LDA predicts that Ga2At3 (I41/amd, tetragonal) (+1.5% (110) biaxial strain, out-of-plane dimension fixed) (remark: doubtful) has a near-Fermi-level density of states (DOS, window half-width ≈ 0.2 eV) of 0.147 states/eV per atom.
PBEsol predicts that ZrNbGaC (P-6m2) has a cell volume per atom of 15.2 Å³ per atom.
PBEsol gives CsRbAsBr5 (Imm2) a longitudinal sound speed in the polycrystalline material of 2.178 km/s, a transverse acoustic velocity vT in polycrystalline form of 1.234 km/s and a ΘD (elastic) of 122.5 K.
HSE06 gives Y2Sc3In2N7 (R3m, rhombohedral) (-4.5% isotropic strain within the (0001) plane) a strain perpendicular to the (0001) plane of 2.267 %.
PBEsol gives AuAlS2 (C2/c, monoclinic) (+0.75% isotropic strain within the (001) plane) (remark: without LO-TO splitting) a maximum zone-center phonon frequency (no LO-TO splitting) of 450 cm^-1.
SevenNet-0 (machine-learned potential) gives Ti3Mo3Ge2Si (P-62m, hexagonal) (remark: without LO-TO splitting) a maximum zone-center phonon frequency (no LO-TO splitting) of 398 cm^-1.
r²SCAN gives In2S (Cmcm) a cell volume per atom of 24.7 Å³ per atom.
LDA predicts that CsKH2I4 (I422, tetragonal) has a cell volume per atom of 34.7 Å³ per atom.
HSE06 predicts that MgSc2SeSTe2 (P1) has a theoretical electronic band gap of 2.18 eV.
LDA gives CdHe2TiF6 (Fm-3m, cubic) an enthalpy of formation of -2.51 eV atom⁻¹.
r²SCAN+rVV10 predicts that NiSn2 (Fm-3m, cubic) has a theoretical electronic band gap of 0.00 eV.
r²SCAN predicts that Al5Sb3As2 (Cm, monoclinic) (+1.5% isotropic strain within the (001) plane) has a lowest zone-centre optic mode frequency (negative when imaginary) of 65.93 cm^-1.
PBEsol gives Sr4SnP (P4/mmm, tetragonal) an enthalpy of formation of -0.72 eV atom⁻¹.
r²SCAN+D4 predicts that ZnIn3AsTe4 (P1, triclinic) (remark: doubtful) has a static relative permittivity of 12.3.
Experimentally, unstrained GaS (P63/mmc) has a volume of 21.57 Å³/atom (diffraction). r²SCAN+D3(BJ) predicts that GaS (R-3m, rhombohedral) (-2% [11-20] uniaxial strain) has a cell volume per atom of 21.2 Å³ per atom.
PBEsol predicts that La4Mg3Ga (R-3m, rhombohedral) has an elastic stiffness coefficient c33 of 92.10 GPa, an elastic stiffness coefficient c44 of 19.52 GPa, a νH of 0.262, a longitudinal sound speed in the polycrystalline material of 3.739 km/s, a transverse acoustic velocity vT in polycrystalline form of 2.123 km/s and a ΘD (elastic) of 230.2 K.
BLYP+SOC gives ScHfIrRh (F-43m, cubic) a theoretical electronic band gap of 0.00 eV.
PBEsol predicts that B3PAsSb (P3m1) has a transverse acoustic velocity vT in polycrystalline form of 4.771 km/s and a ΘD (elastic) of 643.3 K.
PET-OMAD-S (machine-learned potential) gives Cs4KH5 (R-3m, rhombohedral) a cell volume per atom of 28.6 Å³ per atom.
LDA predicts that Cs2YbCl4 (I4/mmm) (-0.75% biaxial strain in the (001) plane) has a lowest zone-centre optic mode frequency (negative when imaginary) of 42.90 cm^-1.
HSE06 gives TiMoSi2C4 (P3m1, trigonal) (at p = 4 GPa) a lowest zone-centre optic mode frequency (negative when imaginary) of 106.8 cm^-1.
SevenNet-l3i5 (machine-learned potential) predicts that Ni8AgAu (P2/m, monoclinic) has a lowest zone-centre optic mode frequency (negative when imaginary) of 16.14 cm^-1.
DSH gives Ga2AlP3 (I-4m2, tetragonal) (+0.75% isotropic strain within the (001) plane) a theoretical minimum direct energy gap of 2.522 eV.
HSE03 gives Cs2KBr3 (P-3m1, trigonal) a theoretical electronic band gap of 5.16 eV.